Calculated properties

Within r2SCAN, Zr2IrGa in No. 11 is found to have a Zr 4d contribution to N(EF) in states per eV per Zr atom of 0.70, an Ir 5d contribution to N(EF) in states per eV per Ir atom of 0.26, a Ga 4s contribution to N(EF) in states per eV per Ga atom of 0.019 and a Ga 4p contribution to N(EF) in states per eV per Ga atom of 0.26.

Within HSE06, C2H3Cl3GaN in No. 62 is found to have a computed energy band gap of 6.5 eV.

Within r2SCAN, NbRuRhGe in No. 119 is found to have a mean Bader atomic volume of niobium of 12.4 Å3, a mean Bader atomic volume of ruthenium of 16.3 Å3, a mean Bader atomic volume of rhodium of 16.1 Å3 and a mean Bader atomic volume of germanium of 14.2 Å3.

Within r²SCAN+rVV10, CsGd2Ag3Se5 in No. 63 is found to have a Gd 4f-band center vs. VBM (occupied states) of -4.98 eV, a Se 4p orbital occupancy per atom of 4.8 and a Se 4p-band center vs. VBM (occupied states) of -2.47 eV.

Within r2SCAN, NiRh6Pt5 in Immm is found to have an average volume per atom of 14 Å³/atom.

Within r2SCAN, KCN4HO5 in No. 9 is found to have a stiffness coefficient c11 of 44.0 GPa, a stiffness coefficient c12 of 11.0 GPa, a stiffness coefficient c13 of 10.5 GPa, a stiffness coefficient c22 of 34.4 GPa, a stiffness coefficient c23 of 20.6 GPa and a stiffness coefficient c33 of 20.0 GPa.

In the lab, K3NpO2F5 (I41/a) shows a volume of 17.12 Å³/atom (diffraction). Within r²SCAN+U, K3NpO2F5 in No. 141 is found to have an average volume per atom of 17 Å³/atom.

Within r²SCAN+U shifted to the HSE06 gap, HfVO4 in No. 12 is found to have a refractive index in the long-wavelength limit of 2.05, an optical permittivity ε_opt of 4.18, a 589 nm refractive index of 2.10, a static electronic birefringence of 0.164, an optical birefringence at 589 nm of 0.181 and an Abbe's number of 22.

Within r²SCAN+U+rVV10, Cd2MnBr6 in No. 162 is found to have a largest local spin moment inside an integration sphere of 4.57 μ_B.

Within r2SCAN, BaRu2Sn2B in No. 123 is found to have a small-sphere absorption in water over the 400–700 nm range of 14 μm²/μm³ and a small-sphere absorption in water over the 700–1350 nm range of 5.4 μm²/μm³.

Within r²SCAN + spin-orbit coupling, Si3H in No. 166 is found to have a SOC-corrected r2SCAN band gap of 1.04 eV.

Within r²SCAN + spin-orbit coupling, CuCoCr4S8 in No. 216 is found to have a spin part of the magnetisation of 0.40 T.

TiNbMnFe in No. 99 was studied in r2SCAN, where its unscreened plasma frequency equals 3.48 eV, its Fermi-surface rms average of vF equals 4.73 ×10⁵ m/s, its ρ·λ equals 20.3 ×10⁻¹⁶ Ω m², its ωp,min equals 2.72 eV, its maximum plasma frequency equals 3.80 eV and its ρ0λ along the best axis equals 17.2 ×10⁻¹⁶ Ω m².

Within r2SCAN, AgPtF4 in No. 140 is found to have a Curie–Weiss θ of 28 K.

MnFe6Co5 in Cmmm was studied in r2SCAN, where its Mn 3d orbital occupancy per atom equals 5.9, its DOS-weighted average of E − EF over occupied Mn 3d states equals -1.82 eV, its Fe 3d orbital occupancy per atom equals 6.7, its DOS-weighted average of E − EF over occupied Fe 3d states equals -3.08 eV, its Co 3d orbital occupancy per atom equals 7.8 and its DOS-weighted average of E − EF over occupied Co 3d states equals -2.75 eV.

Within r²SCAN shifted to the HSE06 gap, RbNpGeO5 in No. 15 is found to have a principal refractive index at 589 nm (14° from a) of 1.88, a refractive index at 589 nm for light polarized at 5° to b of 1.90 and a principal index of refraction at λ = 589 nm with vibration direction 12° from c of 1.97.